Simulation summary

With AM05, we obtain for orthorhombic CsPbBr3 in Pnma an aggregate shear modulus of 6.97 GPa, an orientation-averaged Young's modulus of 18.4 GPa, a Poisson coefficient ν in the isotropic approximation of 0.322, an elastic tensor component C11 of 27.2 GPa, an elastic tensor component C12 of 9.6 GPa and an elastic tensor component C13 of 16.2 GPa. Experiment gives it a Young's modulus of 15.8 GPa.
With r2SCAN, we obtain for tetragonal LB4 in I4₁cd an aggregate shear modulus of 45.7 GPa, an orientation-averaged Young's modulus of 100 GPa, a Poisson coefficient ν in the isotropic approximation of 0.0971, an elastic tensor component C11 of 132 GPa, an elastic tensor component C12 of -1.7 GPa and an elastic tensor component C13 of 24.8 GPa. In the lab, it shows a C11 of 128.4 GPa (single crystal, 298 K), a C12 of 3.57 GPa (tetragonal (4mm), single crystal) and a C13 of 30 GPa (single crystal).
Calculations on orthorhombic Mg₁₀Si₃O₁₄(OH)₄ in Pnn2 with r2SCAN yield an aggregate shear modulus of 99.5 GPa, an orientation-averaged Young's modulus of 245 GPa, a Poisson coefficient ν in the isotropic approximation of 0.231, an elastic tensor component C11 of 282 GPa, an elastic tensor component C12 of 69.2 GPa and an elastic tensor component C13 of 95.3 GPa. Experimentally, Mg10Si3O14(OH)4 (superhydrous B, Pnnm) has a shear modulus of 96.99 GPa (Hill average of single-crystal elastic constants) and a Poisson's ratio of 0.24 (Hill average of single-crystal elastic constants).
With vdW-DF3-opt2, we obtain for bixbyite yttrium sesquioxide an aggregate shear modulus of 65.1 GPa, an orientation-averaged Young's modulus of 170 GPa, a Poisson coefficient ν in the isotropic approximation of 0.306, an elastic tensor component C11 of 216 GPa, an elastic tensor component C12 of 111 GPa and an elastic tensor component C13 of 111 GPa. In experiments on Y2O3 (Ia-3), the shear modulus is 65 GPa, the Young's modulus is 176 GPa (ceramic), the Poisson's ratio is 0.307 (single crystal, Brillouin scattering), the C11 is 223.6 GPa (single crystal, 295 K, Brillouin spectroscopy) and the C12 is 112.4 GPa (single crystal, 295 K, Brillouin spectroscopy).
With vdW-DF3-opt2, we obtain for γ-titanium monoaluminide in P4/mmm an aggregate shear modulus of 70.4 GPa, an orientation-averaged Young's modulus of 176 GPa, a Poisson coefficient ν in the isotropic approximation of 0.252, an elastic tensor component C11 of 207 GPa, an elastic tensor component C12 of 61.6 GPa and an elastic tensor component C13 of 88.8 GPa. In experiments on TiAl (γ, P4/mmm), the shear modulus is 75.7 GPa (298 K), the Young's modulus is 175 GPa and the Poisson's ratio is 0.238.
With BLYP, we obtain for rock-salt MgS in Fm-3m an aggregate shear modulus of 47.5 GPa, an orientation-averaged Young's modulus of 116 GPa, a Poisson coefficient ν in the isotropic approximation of 0.218, an elastic tensor component C11 of 119 GPa, an elastic tensor component C12 of 43.2 GPa and an elastic tensor component C13 of 43.2 GPa.
Calculations on ferroelectric lithium metaniobate in R3c with r2SCAN0 yield an aggregate shear modulus of 73.8 GPa, an orientation-averaged Young's modulus of 185 GPa, a Poisson coefficient ν in the isotropic approximation of 0.252, an elastic tensor component C11 of 222 GPa, an elastic tensor component C12 of 63.3 GPa and an elastic tensor component C13 of 72.5 GPa. Experiment gives it a shear modulus of 66.2 GPa (trigonal, single crystal, 293 K, Hill average of single-crystal constants, adiabatic, resonance), a Young's modulus of 170 GPa, a Poisson's ratio of 0.25, a C11 of 201.6 GPa (trigonal, single crystal, 293 K, ultrasonic), a C12 of 53 GPa (single crystal, constant field) and a C13 of 75 GPa (single crystal).
Calculations on dimorphite (tetraarsenic trisulfide) with LDA yield an aggregate shear modulus of 8.52 GPa, an orientation-averaged Young's modulus of 21.5 GPa, a Poisson coefficient ν in the isotropic approximation of 0.261, an elastic tensor component C11 of 25.9 GPa, an elastic tensor component C12 of 10.0 GPa and an elastic tensor component C13 of 11.3 GPa.